Simulation summary

DFT-r2SCAN gives rhombohedral Rb3K2CuP2 (rubidium potassium copper phosphide) in R-3m, #166 an average volume per atom of 31 Å³/atom.

DFT-r2SCAN gives triclinic Pt-Au-Cu compound Pt3Au2Cu2 in P-1, #2 an average volume per atom of 15 Å³/atom.

DFT-PBEsol predicts that tetragonal Ir-Co-Al compound IrCo4Al5 in P4/mmm, #123 has an average volume per atom of 12 Å³/atom.

MACE-MPA-0 (machine-learned potential) predicts that monoclinic Sc-Co compound Sc5Co in C2/m, #12 has an average volume per atom of 22 Å³/atom.

DFT-HSE06 predicts that orthorhombic Al4GaP2As3 in Imm2, #44 has an average volume per atom of 22 Å³/atom.

DFT-r2SCAN predicts that SrLa5Ag6 in Cmmm has an average volume per atom of 28 Å³/atom.

DFT-HSE06 predicts that tetragonal HfCs2Br4ClI in I4mm, #107 has an average volume per atom of 40 Å³/atom.

PET-MAD-S 1.6 (machine-learned potential) gives cubic Ta4SiSe8 in F-43m, #216 an average volume per atom of 22 Å³/atom.

CHGNet 0.3.0 (machine-learned potential) gives hexagonal Gd2O2S in P-3m1, #164 an average volume per atom of 17 Å³/atom. When Gd2O2S (P-3m1) is measured, the volume is 17.15 Å³/atom (293 K, diffraction).

DFT-PBEsol gives orthorhombic La3YBi2Sb2 (lanthanum yttrium bismuth antimonide) in Cmmm, #65 an average volume per atom of 33 Å³/atom.

rev-vdW-DF2 predicts that monoclinic MoW2SeS3Te2 in Cm, #8 has an average volume per atom of 21 Å³/atom.

DFT-r2SCAN predicts that TiW2Mn in P4/nmm has an average volume per atom of 15 Å³/atom.